Simulation summary

When the MnFe3PtPd(110) surface [Pmm2] (t_film = 8.5 Å) is calculated with r2SCAN+rVV10 (remark: doubtful: it includes the strain energy of another functional's geometry), the surface energy σ is 2.11 J/m2.
When a neutral native B interstitial (B_i) in Ca3Pt6B2Si [C2/m] (36-atom supercell) is calculated with r2SCAN+SOC, the density of states within about 0.4 eV of the Fermi energy is 0.314 states/eV per atom.
We ran DFT-PBEsol on the InBN2(110) surface [I-42d] (t_film = 4.8 Å) and found that its ionisation energy is 4.74 eV.
We ran AM05 on a neutral native Ge interstitial (Ge_i) in Zr5TaGe4 [P4/m] (30-atom supercell, referenced to the pure elements) (remark: doubtful: it includes the strain energy of another functional's geometry) and found that its defect formation energy is -0.20 eV.
We ran DFT-r2SCAN on a Ta atom occupying a Zr lattice site (Ta_Zr) in Zr2Pd9Zn [P4/mmm] (1 out of 4) and found that its unit-cell parameter a is 3.964 Å, its unit cell dimension c is 11.76 Å, its ⟨d⟩ from the doped site to its 12 NNs is 2.775 Å and its relative change in volume per atom is -0.871 %.
We ran DFT-PBEsol on a neutral Si monovacancy (V_Si) in a sheet of SiTe2 (24-atom supercell) (remark: doubtful: it relaxed to a cell whose proportions differ from the given one's by over 8%) and found that its electron affinity χ is 3.84 eV.
When the Mn4FeAl5(101) surface [P4/mmm] (t_film = 11.0 Å) is calculated with DFT-r2SCAN, the density of states within about 0.2 eV of the Fermi energy is 0.575 states/eV per atom, the spin polarization near EF is -24.22 % and the maximum local spin moment is 3.842 Bohr magnetons.
We ran DFT-HSE06 on a Br atom occupying a Ge lattice site (Br_Ge) in pyrite-type GeN2 [Pa-3] (1 out of 8) and found that its calculated energy separation between the highest filled and lowest empty states is 0.732 eV, its net μ_spin per cell is 1 Bohr magnetons and its maximum local spin moment is 0.269 Bohr magnetons.
We ran SevenNet-0 (machine-learned potential) on the (11-20) surface of Ba2NiZn [R3m] (8.7 Å film) and found that its surface energy σ is 0.35 J/m2.
We ran DFT-r2SCAN on a (110) thin film of Nb2IrPd (thickness ≈ 8 Å, Ti substituted for the outermost Nb) and found that its density of states within about 0.2 eV of the Fermi energy is 0.760 states/eV per atom.
When a neutral Ni-on-Sc antisite (Ni_Sc) (next to 6 Br) in Sc7NiBr12 [R-3] (40-atom supercell) is calculated with DFT-PBEsol, the net μ_spin per cell is 1 Bohr magnetons and the maximum local spin moment is 0.998 Bohr magnetons.
We ran HSE06+D3(BJ) on GeBiTe3 [P-31m] and found that its calculated widest gap in the density of states around EF is 0.942 eV and its calculated energy separation between the highest filled and lowest empty states is 0.942 eV.
When the (100) surface of CaCoNiSi2 [I-4m2] (3.9 Å film) is calculated with DFT-PBEsol (remark: doubtful), the density of states within about 0.2 eV of the Fermi energy is 0.710 states/eV per atom.
We ran DFT-HSE06 on a neutral Mo-on-Te antisite (Mo_Te) (3-fold site) in BaMo6Te8 [R-3] (30-atom supercell) (remark: doubtful: the average over energy may be far from the value at the Fermi level itself, and can even change the other way) and found that its density of states within about 0.4 eV of the Fermi energy is 0.241 states/eV per atom.
When Ruddlesden-Popper Sr2TiO4 is calculated with TPSS, the calculated E_gap is 2.11 eV. Experiment gives it a band gap of 3.52 eV (powder, 295 K, diffuse reflectance).
When the Rb2MoO2S2(001) surface [C2/c] (t_film = 8.4 Å) is calculated with MGGAC, the ionisation energy is 6.26 eV.